Ga2GeSe (space group P-4m2, no. 115) | HSE06 | calculated band gap: 0.9 eV
YMoN2 (space group P-1, no. 2) | HSE06 | calculated band gap: 0.9 eV
MgGa2SnN4 (space group I-42m, no. 121) | r²SCAN+rVV10 | calculated band gap: 1.6 eV
bixbyite lutetia | HSE06 | calculated band gap: 5.4 eV [experiment: band gap 5.79 eV (optical spectra)]